C2NbTi3 [R-3m, no. 166]
functional: DFT (LDA)
density: 5.64 g/cm³
energy above competing phases: 72 meV/atom
states at Fermi level: 0.69 per eV per atom

Ga2SrTe4 [Cccm, no. 66]
functional: r2SCAN+rVV10
volume: 33 Å³/atom
measured: volume 32.54 Å³/atom (diffraction)